Calculated properties

## Sn2GeSiO8 (Cmmm)
PBEsol results
hole effective mass (harmonic mean over directions): 1.411 m_0

## CuCr2S4 (copper thiochromite) (C2/m)
PBEsol results
remark: not the ground state
total magnetic moment per atom: 0.3 μB per atom
expt.: CuCr2S4 (spinel, Fd-3m): saturation moment per atom 0.71 μB (approximate value)

## CdTl2GeTe4 (I-42m)
PBEsol results
density ρ: 7.575 g/cc
mean nearest-neighbour (NN) spacing: 2.865 angstrom
cell length a: 8.309 angstrom
lattice parameter c: 7.012 angstrom
mean Cd-site bond distance (CN = 4): 2.840 angstrom
expt.: a = 8.383, c = 7.077 Å (175 K, diffraction)

## CuPt-ordered AlGaAs2 (R3m), biaxially strained by +2% in the (0001) plane
PBE results
cell volume per atom: 24 Å3/atom

## Sn2SSe (Pmn2_1), biaxially strained by -2% in the (010) plane
HSEsol results
calculated energy gap: 0.7 eV

## In2Ga3AlP6 (Cm), +1.5% uniaxial strain along [010]
GFN1-xTB (tight binding) results
E(ε) − E(0): 1.533 meV/atom
uniaxial stress (tension positive): 1.399 GPa

## rock-salt NaCl, 2 GPa
GW (G₀W₀@PBE) results
calculated energy gap: 8.4 eV
expt.: NaCl (Fm-3m) at ambient pressure: band gap 8.75 eV (at an uncertain temperature)

## Al3P2As (Imm2), +2% uniaxial strain along [001], other dimensions held
HSE06@PBE results
calculated energy gap: 2.1 eV

## InHF2 (P4/mmm), under biaxial strain of -2.4% in the (001) plane, other dimensions fixed
HSE06@PBE results
calculated direct gap E_g,dir: 4.167 eV

## Co6TiSi6 (P6/mmm)
PBE results
total magnetic moment per atom: 0.0 μB per atom

## TiCu (Cmcm)
PET-MAD-S 1.6 (machine-learned potential) results
remark: doubtful: it relaxed to a cell whose proportions differ from the given one's by over 8%
arithmetic mean of the Voigt and Reuss shear moduli: 36.58 GPa
Hill-averaged Young's modulus: 99.80 GPa
ν_H: 0.364
polycrystalline longitudinal elastic wave velocity v_l: 5.130 km s⁻¹
transverse sound velocity v_t of the polycrystalline aggregate: 2.373 km s⁻¹
Debye temperature (elastic): 328.3 K
expt.: Cu0.5Ti0.5 (alloy, amorphous): Debye temperature 326 K (calorimetric, melt-spun ribbon, from low-temperature T^3 term, pulse calorimetry); TiCu (amorphous): Young's modulus 96.7 GPa (293 K), Poisson's ratio 0.36 (293 K)

## anti-CdCl2-type Cs2O (R-3m), -3.6% biaxial strain in the (0001) plane, other dimensions held
MS2 results
calculated direct gap E_g,dir: 1.856 eV
expt.: unstrained Cs2O (R-3m): smallest direct gap 2.2 eV (powder, 4.2 K, optical absorption)

## Cs2HfF6 (Fm-3m), at 5 GPa
PBE results
calculated direct gap E_g,dir: 7.971 eV

## Ga2BP3 (Imm2), biaxially strained by +3% in the (001) plane
MACE-MPA-0 (machine-learned potential) results
cell volume per atom: 18 Å3/atom

## CoMnZrSc (P4mm)
PBEsol results
cell volume per atom: 15 Å3/atom

## BiSbSe3 (Cm)
PET-OMat-S+D3(BJ) (machine-learned potential) results
formation energy per atom: -0.3 eV per atom

## TiO2 (Pnma)
SevenNet-0 (machine-learned potential) results
formation energy per atom: -3.1 eV per atom
expt.: TiO2 (phase not stated): formation enthalpy -938 kJ/mol

## Sn2CoAu (Pmma)
PET-OMat-S (machine-learned potential) results
incompressibility: 90 GPa

## HgCd3S4 (P3m1)
PBEsol results
formation energy per atom: -0.5 eV per atom

## dolomite-type SrB2SnO6, biaxially strained by +1% in the (0001) plane
HSE06@PBE results
calculated direct gap E_g,dir: 5.782 eV

## W3CsCl9 (P-3)
r2SCAN results
cell length a: 9.653 angstrom
lattice parameter c: 8.587 angstrom
density ρ: 4.809 g/cc
mean nearest-neighbour (NN) spacing: 2.511 angstrom
minimum first-shell distance around Cs: 3.482 angstrom
longest Cs–X distance (X = first-shell neighbor): 3.485 angstrom

## CoFe2Ni (I4/mmm)
MEAM (force field) results
remark: doubtful: it relaxed to a cell whose proportions differ from the given one's by over 8%
lowest q = 0 optical phonon frequency ν_opt (minus sign if imaginary): 167.3 cm^-1

## B1 barium telluride
PET-OMat-S (machine-learned potential) results
cell volume per atom: 45 Å3/atom
expt.: volume 42.62 Å³/atom (diffraction)

## romarchite (stannous oxide)
PBEsol+D3(BJ) results
N(E) within ~0.2 eV of E_F: 0.084 states/eV per atom

## Ga2CaP2 (P6_3/mmc), biaxially strained by +0.8% in the (0001) plane
CHGNet 0.3.0 (machine-learned potential) results
lowest q = 0 optical phonon frequency ν_opt (minus sign if imaginary): 35.56 cm^-1

## SnBa3S4 (Pm-3m)
PBEsol results
cell length a: 6.229 angstrom
density ρ: 4.527 g/cc
mean nearest-neighbour (NN) spacing: 3.115 angstrom

## ScInO3 (R32)
MACE-MPA-0 (machine-learned potential) results
remark: without LO-TO splitting
maximum zone-center phonon frequency (no LO-TO splitting): 590 cm^-1

## Ti6ZrN7 (C2/m)
SevenNet-l3i5 (machine-learned potential) results
arithmetic mean of the Voigt and Reuss shear moduli: 140.8 GPa
Hill-averaged Young's modulus: 362.3 GPa

## Sr3SbFeO6 (R-3c)
PBE+U results
cell length a: 10.07 angstrom
lattice parameter c: 11.44 angstrom

## Hf2CaBaO6 (P4/mmm), in the unit cell of BaPbHf2O6
LDA results
calculated direct gap E_g,dir: 3.763 eV

## Ga2Th (P6/mmm), biaxially strained by -1.5% in the (0001) plane
PBEsol results
N(E) within ~0.2 eV of E_F: 0.256 states/eV per atom
average electron speed at the Fermi level: 4.918 10⁵ m/s
E(ε) − E(0): 5.871 meV/atom
mean in-plane stress (negative in compression): -2.970 GPa

## Cr3Mo4TiN8 (P3m1)
PBEsol results
formation energy per atom: -0.8 eV per atom